Compound	Space group	System	Method	Remark	Result	lab value
PdTl2Cl6	Fm-3m	-	PBEsol	-	Voigt–Reuss–Hill shear modulus 9.04 GPa; Young's modulus E in the Hill approximation 23.58 GPa; stiffness matrix element C11 29.00 GPa; stiffness matrix element C12 15.68 GPa; stiffness matrix element C44 11.09 GPa; Hill-averaged Poisson ratio 0.305	-
Cs2 Ga1 I4 Na1	P2/m	-	HSE06	-	calculated smallest direct gap 3.965 eV; directional harmonic mean hole mass ⟨1/mh*⟩⁻¹ 1.085 m₀	-
Mo3PdSe8	R-3	-	r2SCAN	-	bulk modulus 100 GPa	-
Ba2 Cu1 Si1	R3m	-	HSE06	-	bulk modulus 16 GPa	-
Co1 Si2	I4/mcm	-	r2SCAN	-	a-axis length 5.434 Å; c-axis lattice parameter 4.804 Å; crystal density 5.389 g/cm³; ⟨dNN⟩ 2.372 Å	Co1 Si2 (cubic, Fm-3m): density 4.9 g/cm³ (298 K)
Hf3Pb	Cmcm	-	PBEsol	-	mean atomic volume 22 A^3/atom	-
LuZr3N4	Pm-3m	-	MACE-MPA-0 (machine-learned potential)	-	longitudinal wave velocity of the polycrystalline aggregate 7.276 km/s; aggregate shear-wave velocity VS 4.237 km/s; ΘD (elastic) 606.3 K	-
B4 N3 P1	Cm	-	PBEsol	-	longitudinal wave velocity of the polycrystalline aggregate 13.89 km/s; aggregate shear-wave velocity VS 8.926 km/s; ΘD (elastic) 1510 K	-
Al2 Ba1 S4	Ama2	-	revPBE0	-	calculated energy gap 5.3 eV	Al2 Ba1 S4 (cubic, Pa-3): band gap 4.1 eV
Se1 Zn1	P4_2/mnm	-	PBEsol	-	mean atomic volume 24 A^3/atom	Se1 Zn1 (F-43m): volume 22.55 Å³/atom (diffraction)
La1 Ni1 O2	P4/mmm	-0.8% biaxial strain parallel to (001)	HSEsol	-	net spin moment 0.2 μB per atom	-
Al1 B5 N6	P3m1	-	PBEsol	without LO-TO splitting	maximum zone-center phonon frequency (no LO-TO splitting) 1246 cm-1	-